DFT results

* Li2ZrWN4 [Pc]: HSE06 calculated lowest direct bandgap 3.26 eV, calculated band gap in the presence of spin-orbit coupling 2.72 eV
* cadmium chloride (CdCl2) [R-3m]: HSE06+D3 calculated lowest direct bandgap 5.12 eV, calculated density 4.16 g cm⁻³ [experimental value: band gap 6.4 eV (single crystal, near-normal-incidence reflectance), density 4.08 g/cm³ (rhombohedral, 298 K)]
* MgCdZn2Te4 [Pm]: r²SCAN+rVV10 calculated lowest direct bandgap 1.55 eV
* TiNbO4(OH) [Pnma]: HSE06+D3 calculated lowest direct bandgap 4.93 eV, calculated band gap in the presence of spin-orbit coupling 4.74 eV, calculated density 3.67 g cm⁻³, ΔE vs. competing phases 51 meV/atom
* Al9Sb5Te6 [Pmm2]: HSE06 calculated lowest direct bandgap 0.91 eV
* HgAl2SiP4 [I-42m]: HSE06 calculated lowest direct bandgap 2.42 eV, calculated band gap in the presence of spin-orbit coupling 2.36 eV, calculated density 4.07 g cm⁻³, ΔE vs. competing phases -5 meV/atom
* Au3Sn2Si3P6 [I-43m]: HSE06 calculated lowest direct bandgap 0.32 eV
* monoclinic bismuth oxide: r²SCANh calculated lowest direct bandgap 3.66 eV, calculated band gap in the presence of spin-orbit coupling 3.18 eV, calculated density 9.28 g cm⁻³, ΔE vs. competing phases -41 meV/atom [experimental value: band gap 2.8 eV (α, monoclinic), density 9200 kg/m³ (bismite, 298 K); Bi2O3 (β, tetragonal, P-421c): band gap 2.58 eV]
* magnesium indium telluride (MgIn2Te4) [I-4]: HSE06 calculated lowest direct bandgap 2.03 eV
* CaAgO2 [Cmce]: HSE06 calculated lowest direct bandgap 0.71 eV, calculated band gap in the presence of spin-orbit coupling 0.50 eV
* Li5Al10Nb3V2N20 [P2_1]: r²SCAN calculated lowest direct bandgap 2.42 eV
* K2Sn6Si2B19N19(PF6)F21 [P3]: HSE06 calculated lowest direct bandgap 4.77 eV, calculated band gap in the presence of spin-orbit coupling 4.71 eV, calculated density 2.23 g cm⁻³, ΔE vs. competing phases 58 meV/atom